{"compound": "Ta₂TiSi₆", "space_group": "C222", "system": "+1.6% [100] uniaxial strain", "method": "PW91", "density of states within about 0.2 eV of the Fermi level [states/eV per atom]": 0.236}
{"compound": "CuCo", "space_group": "C2/m", "system": "uniaxial strain ∥ [100]: +1.6%, transverse dimensions constant", "method": "PET-OMat-S (machine-learned potential)", "energy relative to the unstrained cell [meV/atom]": 2.363, "uniaxial stress, positive in tension [GPa]": 4.043}
{"compound": "cubic perovskite MgAgF₃", "method": "PET-MAD-S 1.6 (machine-learned potential)", "shear modulus (Hill average) [GPa]": 43.53, "Young's modulus (Hill average) [GPa]": 112.4, "elastic constant C11 [GPa]": 166.1, "elastic constant C12 [GPa]": 51.59, "elastic constant C44 [GPa]": 36.19, "Poisson's ratio (Hill average)": 0.291}
{"compound": "RuTiPb₂O₆", "space_group": "P4/mmm", "method": "PBEsol", "remark": "doubtful", "spin polarisation near the Fermi level [%]": 7.12, "largest spin moment on one atom [μB]": 0.097}
{"compound": "Ba2HfTiSe6", "space_group": "P-3m1", "system": "+3% uniaxial strain along [0001]", "method": "PBEsol", "volume [Å³/atom]": 27}
{"compound": "Ge₂Si", "space_group": "I4/mmm", "method": "PBEsol", "remark": "doubtful: it includes the strain energy of another functional's geometry", "formation energy [eV/atom]": 0.3}
{"compound": "hcp Hf", "system": "-0.75% equibiaxial strain in (101̄0)", "method": "LDA", "calculated band gap [eV]": 0.0, "measured": "unstrained Hf (P63/mmc): band gap 0 eV (a metal, no gap)"}
{"compound": "WMoS2Se2", "space_group": "P-6m2", "system": "-1.5% biaxial strain in the (0001) plane", "method": "HSE06@PBE", "calculated band gap [eV]": 1.3, "measured": "WMoS2Se2 (alloy, P63/mmc): optical gap 1.74 eV (nanostructure, UV-Vis absorbance)"}
{"compound": "TiZrGe₂", "space_group": "Amm2", "method": "PET-MAD-S 1.6 (machine-learned potential)", "lowest optical phonon at the zone centre (negative if imaginary) [cm⁻¹]": 60.43}
{"compound": "PdCo₃Si₄", "space_group": "R3", "method": "MACE-MPA-0 (machine-learned potential)", "shear modulus (Hill average) [GPa]": 90.13, "Young's modulus (Hill average) [GPa]": 238.3, "elastic constant C11 [GPa]": 346.9, "elastic constant C12 [GPa]": 160.6, "elastic constant C13 [GPa]": 156.7, "elastic constant C33 [GPa]": 369.6}
{"compound": "SnGe₃S₄", "space_group": "C2/m", "system": "in the SnGe₃Se₄ lattice", "method": "HSE06", "calculated band gap [eV]": 0.4, "measured": "Ge0.75Sn0.25S (Pnma): band gap 1.4 eV (nanostructure, diffuse reflectance)"}
{"compound": "ZrHfO₄", "space_group": "Pc", "system": "-2.4% equibiaxial strain in (001)", "method": "vdW-DF", "energy relative to the unstrained cell [meV/atom]": 17.27, "mean in-plane stress, positive in tension [GPa]": -9.712}
{"compound": "TaKO₃", "space_group": "Pm3̄m", "system": "-4.5% [111] uniaxial strain", "method": "PBE", "remark": "doubtful", "hole mass (harmonic mean over directions) [m_e]": 1.504}
{"compound": "ZrSi₄C₃Ge₂", "space_group": "R3m", "method": "PBEsol", "lattice constant a [Å]": 3.060, "lattice constant c [Å]": 52.01, "density [g/cm³]": 4.546, "mean distance to the nearest neighbour [Å]": 2.102, "shortest distance from C to its first shell of neighbours [Å]": 1.857, "longest distance from C to its first shell of neighbours [Å]": 1.926}
{"compound": "potarite (HgPd)", "method": "WC", "volume [Å³/atom]": 17, "measured": "volume 16.95 Å³/atom (diffraction)"}
{"compound": "PdPtNb₂Si₂", "space_group": "Pmn2₁", "system": "+3% equibiaxial strain in (001)", "method": "PBEsol", "volume [Å³/atom]": 15}